First-principles data

tetragonal barium ruthenium boride BaRuB in P4/nmm
functional: GGA-PBEsol
mass density: 5.47 g/cm3
DOS at the Fermi level: 0.65 per eV per atom

tetragonal Ni₃YKAs₃O in P4/nmm
functional: r2SCAN meta-GGA
mass density: 5.59 g/cm3
energy relative to competing phases: 19 meV/atom
cohesive energy per atom: 4.52 eV/atom
DOS at the Fermi level: 0.47 per eV per atom

brannerite-type MgV2O6 in C2/m
functional: r2SCAN meta-GGA
remark: without LO-TO splitting
highest optical phonon frequency at Γ: 962 cm-1
measured: highest zone-centre phonon 925 cm⁻¹ (powder, Raman)

beta-Bi₂Pd, compare: structure
functional: PBEsol against the same structure
PBEsol total energy minus that of the lower structure in the attempt's report: 42 meV/atom

HgW2PS3 in P-6m2
functional: HSE06 hybrid DFT
net magnetic moment μ: 0.00 μ_B/atom

tetragonal potassium barium iridium hydride KBaIrH₆ in P4/nmm
functional: r2SCAN meta-GGA
enthalpy of formation: -0.64 eV/atom

monoclinic yttrium aluminum selenide YAlSe₃ in Pm
functional: r2SCAN+rVV10
mass density: 4.22 g/cm3
energy relative to competing phases: 25 meV/atom
cohesive energy per atom: 4.81 eV/atom

rhombohedral lithium aluminum fluoride Li₃AlF₆ in R3
functional: BEEF-vdW
computed E_g (direct): 8.50 eV